Computed values

crystal; symmetry; case; experiment; method; remark; result
tetragonal BaTiO3; P4mm; -; electronic permittivity 5.76 (square of refractive index), refractive index 2.4 (average), size of the birefringence 0.056 (single crystal, at 546 nm, 298 K); GGA-PBEsol; -; "lowest optical-branch frequency at the BZ center (negative for an imaginary mode) -117.5 cm^-1; mean electronic dielectric constant ε∞ 6.207; zero-frequency electronic refractive index (directional average) 2.491; refractive index difference ne − no -0.158"
Ni4Ag5Sn3; P3m1; under an applied pressure of 3 GPa; -; vdW-DF2; -; density of states within about 0.4 eV of the Fermi energy 0.501 states/eV per atom
Cu2NiSn; Amm2; (001) in-plane biaxial strain of +1%; -; GGA-PBEsol; -; "unit-cell edge length a 4.295 angstrom; unit-cell parameter b 5.484 angstrom; c 9.113 angstrom; density ρ 9.423 g/cm3; mean nearest-neighbour (NN) spacing 2.562 angstrom; smallest first-neighbour distance of copper 2.506 angstrom"
yttrium orthosilicate; Cmcm; -; Y2SiO5 (C2/c): volume 13.83 Å³/atom (diffraction); MACE-MPA-0 (machine-learned potential); -; average volume per atom 13.7 Å^3/atom
Sn2ZrTiO6; Pmm2; uniaxially strained by +1% along [001]; -; MACE-MPA-0 (machine-learned potential); -; "strain energy 0.122 meV per atom; uniaxial tensile stress (negative in compression) 0.272 GPa"
InGa3AlP5; R3m; -; -; PBEsol0; -; calculated bandgap energy 2.53 eV
Pt3TeSe5; P3m1; -; -; vdW-DF-cx; doubtful: the average over energy may be far from the value at the Fermi level itself, and can even change the other way; density of states within about 0.2 eV of the Fermi energy 0.293 states/eV per atom
BiPTa2O4Se4; Cm; -; -; GGA-PBEsol; -; calculated bandgap energy 1.45 eV
In5B3N8; Cmm2; -; -; HSE06@PBE; -; calculated bandgap energy 1.38 eV
Ga2PBr; P-6m2; -; -; rev-vdW-DF2; -; average volume per atom 29.9 Å^3/atom
cubic Rb3Bi; Fm-3m; uniaxially strained by -0.8% along [110]; -; GGA-PBEsol; -; "strain energy 0.125 meV per atom; uniaxial tensile stress (negative in compression) -0.097 GPa"
WCrSb2; P-6m2; on the lattice of WMoSb2; -; GGA-PBE; -; calculated bandgap energy 0.00 eV
HfZrN2; P4/mmm; -; -; GGA-PBEsol; -; "unit-cell edge length a 3.194 angstrom; c 13.60 angstrom; density ρ 10.69 g/cm3; mean nearest-neighbour (NN) spacing 2.247 angstrom"
Y2InGaO6; P-6m2; -; -; MACE-MPA-0 (machine-learned potential); -; B0 156 GPa
Pb2MgS2Se; P3m1; -; -; PET-OMAD-S (machine-learned potential); -; C44 43.13 GPa
NaLaZr2O6; Imm2; -; -; GGA-PBEsol; -; lowest optical-branch frequency at the BZ center (negative for an imaginary mode) -43.17 cm^-1
L12 AgPt3; Pm-3m; uniaxially strained by -4.5% along [001]; unstrained AgPt3 (Pm-3m): volume 14.83 Å³/atom (diffraction); GGA-PBEsol; -; average volume per atom 15.2 Å^3/atom
TaNbW5Mo; R3m; +0.8% biaxial strain in the (0001) plane; -; r²SCAN; doubtful; density of states within about 0.2 eV of the Fermi energy 0.369 states/eV per atom
indium oxide; R3m; -; -; LAK; doubtful: it includes the strain energy of another functional's geometry; total energy with respect to the R-3c structure 75.88 meV per atom
barium indium tantalate; P4/mmm; -; -; GGA-PBE; -; average volume per atom 14.8 Å^3/atom
delta′-LiAl3; Pm-3m; -; -; GGA-PBEsol; -; average volume per atom 16.0 Å^3/atom
PtNiAgCu5; Pmm2; uniaxially strained by -0.75% along [001]; -; GGA-PBEsol; -; calculated bandgap energy 0.00 eV
wurtzite aluminum nitride; -; -; volume 10.43 Å³/atom (diffraction); PBE+D3(BJ); -; average volume per atom 10.5 Å^3/atom
Li2TaPO6; R-3; -; -; GGA-PBE; -; "unit-cell edge length a 4.933 angstrom; c 12.98 angstrom; density ρ 5.859 g/cm3; mean nearest-neighbour (NN) spacing 1.803 angstrom"
Zn3SeTe2; C222; -; -; HSE06@PBE; -; calculated lowest direct bandgap 1.147 eV
ZnCdTe2; P-4m2; (001) in-plane biaxial strain of +1.2%; -; PBE0; -; calculated lowest direct bandgap 2.612 eV
copper indium oxide; P3m1; uniaxially strained by +1% along [0001]; -; PBE+D3(BJ); -; "density of states within about 0.2 eV of the Fermi energy 0.446 states/eV per atom; Fermi velocity averaged over the Fermi surface 1.834 10⁵ m/s; strain energy 0.337 meV per atom; uniaxial tensile stress (negative in compression) 0.714 GPa"
WMoS4; -; nanosheet, in-plane strain: +0.5%, biaxial; -; GGA-PBE; -; "strain energy 0.551 meV per atom; mean in-plane 2D stress (positive = tensile) 0.810 N/m"
indium sulfide; R-3c; (0001) in-plane biaxial strain of +0.8%; unstrained In2S3 (β, tetragonal, spinel type, I41/amd): smallest direct gap 2.03 eV; GGA-PBE; -; calculated lowest direct bandgap 0.402 eV
TiNiSi; F-43m; -0.8% uniaxial strain along [111]; -; HSEsol; -; calculated bandgap energy 0.96 eV
wurtzite GeC; P63mc; at 3 GPa; -; GGA-PBEsol; -; "unit-cell edge length a 3.200 angstrom; c 5.268 angstrom; density ρ 6.015 g/cm3; mean nearest-neighbour (NN) spacing 1.962 angstrom; smallest first-neighbour distance of carbon 1.962 angstrom; longest center-to-vertex distance in the C coordination polyhedron 1.973 angstrom"
Ga8PAs7; Cm; shear strain of +3.6% between the [001] and [010] directions; -; GFN1-xTB (tight binding); -; "strain energy 3.081 meV per atom; shearing stress (τ) 1.169 GPa"